potassium fluoride (KF) [Fm-3m, #225], (001) biaxial strain, ε = +0.8%
functional: PBE0@PBE
calculated direct band gap: 9.096 eV
measured: unstrained KF (rocksalt, Fm-3m): band gap = 10.9 eV (80 K, direct, Γ15(3/2)-Γ1 interband threshold, optical absorption)

SiGeC2 [P-6m2]
functional: rev-vdW-DF2
remark: doubtful
minimum optical phonon frequency ω_min at the Γ point (imaginary modes negative): 46.40 1/cm

Fe3TeO6 [R3]
functional: LDA
remark: doubtful: it includes the strain energy of another functional's geometry
ΔE_f: -1.31 eV/atom

MnTe2Zn [Pmmm, #47], (010) biaxial strain, ε = +1.5%
functional: LDA
magnetic moment: 0.00 μ_B/atom

Co2InSb [P21, #4]
functional: PBEsol
ΔE_f: 0.06 eV/atom

LiPt2CrO4 [P4/nmm]
functional: PBE+U
magnetic moment: 0.38 μ_B/atom

orthorhombic plumbous chloride
functional: GLLB-SC
calculated direct band gap: 6.438 eV
measured: band gap = 4.88 eV (orthorhombic, 298 K)

cubic SrZrO3 [Pm-3m]
functional: GW (G₀W₀@PBE)
calculated direct band gap: 5.281 eV

CdO6Si2Sn [C2/c, #15]
functional: SevenNet-0 (machine-learned potential)
bulk elastic modulus: 82 GPa

ordered Si0.5Ge0.5 [P3m1, #156], [0001] axis strained uniaxially by +1.5%
functional: GFN1-xTB (tight binding)
remark: without LO-TO splitting
highest Γ-point phonon frequency: 421 1/cm
measured: Si0.5Ge0.5 (diamond-type random alloy, Fd-3m): highest zone-centre phonon = 490 cm⁻¹ (film, 300 K, Raman scattering)

OSSn [P3m1, #156], constrained to the PtOS lattice
functional: vdW-DF
minimum optical phonon frequency ω_min at the Γ point (imaginary modes negative): 263.5 1/cm

SrTiO2Se [Pmm2]
functional: PBEsol+U
effective mass of electrons: 0.54 mₑ